Simulation summary

DFT (PBEsol) run on GaIn3Se2Y4 [#6] finished: near-Fermi-level density of states (DOS, window half-width ≈ 0.2 eV) = 0.232 states/eV per atom
DFT (r2SCAN) run on Ca2YZn3 [#123] finished: atomic volume = 24 Å³/atom
DFT (PBEsol) run on Pb5Se3Te2 [Immm] finished: calculated direct band gap = 0.219 eV
DFT (r2SCAN) run on Au2PtZn [#99] finished: atomic volume = 16 Å³/atom
hybrid DFT (HSE06) run on BiIn2Ni3 [#187] finished: lowest ω_opt(Γ) (< 0 if imaginary) = 83.82 1/cm
PET-OMat-S (machine-learned potential) run on YLi4Ag [F-43m] finished: lowest ω_opt(Γ) (< 0 if imaginary) = 77.89 1/cm
DFT (LDA) run on O3Ti [#182], on the lattice of IrO3 (remark: doubtful: the run may have ended in a false, metastable or unconverged electronic or spin state) finished: near-Fermi-level density of states (DOS, window half-width ≈ 0.2 eV) = 1.543 states/eV per atom, maximum local spin moment = 0.000 μB
OFR2 run on Li3O4U [#139], +1% uniaxial strain along [100] finished: maximum local spin moment = 1.050 μB, energy difference ΔE with respect to the unstrained lattice = 0.391 meV atom⁻¹, axial stress under uniaxial loading (tensile positive) = 2.088 GPa
DFT (r2SCAN) run on B2NP [Pmn21], -2.25% uniaxial strain along [010], other dimensions held finished: energy difference ΔE with respect to the unstrained lattice = 8.962 meV atom⁻¹, axial stress under uniaxial loading (tensile positive) = -14.64 GPa
DFT (PBEsol) run on Ge4MoNbTi6 [#12] (remark: without LO-TO splitting) finished: ω_max(Γ) = 320 1/cm
EAM (force field) run on Ti2Al3 [P4/m] (remark: without LO-TO splitting) finished: ω_max(Γ) = 288 1/cm
DFT (PBEsol) run on AsNa2PRb4 [#187], on the lattice of K4Na2AsP finished: lowest ω_opt(Γ) (< 0 if imaginary) = 52.77 1/cm
vdW-DF3-opt2 run on SrAg2GaS4 [I-42m] finished: near-Fermi-level density of states (DOS, window half-width ≈ 0.2 eV) = 0.340 states/eV per atom
DFT (r2SCAN) run on B5N4Sb [#82] finished: atomic volume = 8 Å³/atom
optB88-vdW run on alpha-PbO [P4/nmm], -1.5% biaxial strain in the (110) plane finished: lowest ω_opt(Γ) (< 0 if imaginary) = 82.19 1/cm
hybrid DFT (HSE06) run on AsKS2 [#164] finished: θ_D from elastic constants = 355.8 K
r2SCAN+rVV10 run on B2 MnPd, +2% biaxial strain in the (110) plane, other dimensions held (remark: not the ground state) finished: calculated band gap = 0.0 eV; vs lab value: unstrained MnPd (P4/mmm): band gap 0 eV (metallic, no gap)
PET-OMat-S (machine-learned potential) run on AlRu2Si [#225], +1% uniaxial strain along [110] (remark: without LO-TO splitting) finished: ω_max(Γ) = 345 1/cm
vdW-DF3-opt1 run on AlB2 (aluminum diboride) [#191] finished: near-Fermi-level density of states (DOS, window half-width ≈ 0.2 eV) = 0.125 states/eV per atom
hybrid DFT (HSE06) run on Cu4LiZr [#216], +4.5% shear strain between [110] and [001] finished: near-Fermi-level density of states (DOS, window half-width ≈ 0.2 eV) = 0.453 states/eV per atom, energy difference ΔE with respect to the unstrained lattice = 5.866 meV atom⁻¹, σ_shear = 2.850 GPa
hybrid DFT (HSE06) run on Cl6NaRbTe [#149], -3.6% uniaxial strain along [1-100] finished: calculated direct band gap = 3.983 eV
DFT (r2SCAN) run on AuSeSrTe2Y [#63] (remark: doubtful) finished: CBM effective mass = 0.82 mₑ
MACE-MPA-0 (machine-learned potential) run on Ba3GaO5 [#140] finished: polycrystalline shear modulus in the Voigt-Reuss-Hill approximation = 20.46 GPa, modulus of elasticity (Hill average) = 55.30 GPa, c11 = 85.91 GPa, c12 = 50.70 GPa, c13 = 46.93 GPa, c33 = 96.42 GPa
hybrid DFT (HSE06) run on WZr3 [#71] finished: near-Fermi-level density of states (DOS, window half-width ≈ 0.2 eV) = 0.725 states/eV per atom, average Fermi velocity = 4.620 10⁵ m/s
hybrid DFT (HSE06) run on Pt2SnSrTi [#119] finished: lowest ω_opt(Γ) (< 0 if imaginary) = 77.09 1/cm
hybrid DFT (HSE06) run on Ca2SnGeAs4 [I-4] finished: CBM effective mass = 1.40 mₑ
HSE06+D3 run on Al2S2ClBr [Cm], +2.4% biaxial strain in the (010) plane, other dimensions held finished: lowest ω_opt(Γ) (< 0 if imaginary) = 49.22 1/cm
DFT (PBEsol) run on Ag2Ni3Sn2 [#166] finished: atomic volume = 15 Å³/atom
PET-OMat-S (machine-learned potential) run on Hf3N6Ti2Zr [#123] finished: atomic volume = 11 Å³/atom
optPBE-vdW run on SiP (silicon phosphide) [#166], at 3 GPa (remark: without LO-TO splitting) finished: ω_max(Γ) = 554 1/cm; vs lab value: SiP (Cmc21) at ambient pressure: highest zone-centre phonon 554 cm⁻¹ (polarised Raman)
PET-MAD-S 1.6 (machine-learned potential) run on Al2B3N5 [I-4m2], +2% biaxial strain in the (100) plane, other dimensions held finished: energy difference ΔE with respect to the unstrained lattice = 13.88 meV atom⁻¹, direction-averaged in-plane stress σ_ip (positive for tension) = 14.17 GPa
r2SCAN+D3(BJ) run on In4SSe3 [#160] finished: atomic volume = 29 Å³/atom